Simulation summary

cubic nickel monoxide / r2SCANh / volume per atom: 9.0 A^3/atom; vs observed: volume = 9.08 Å³/atom (diffraction)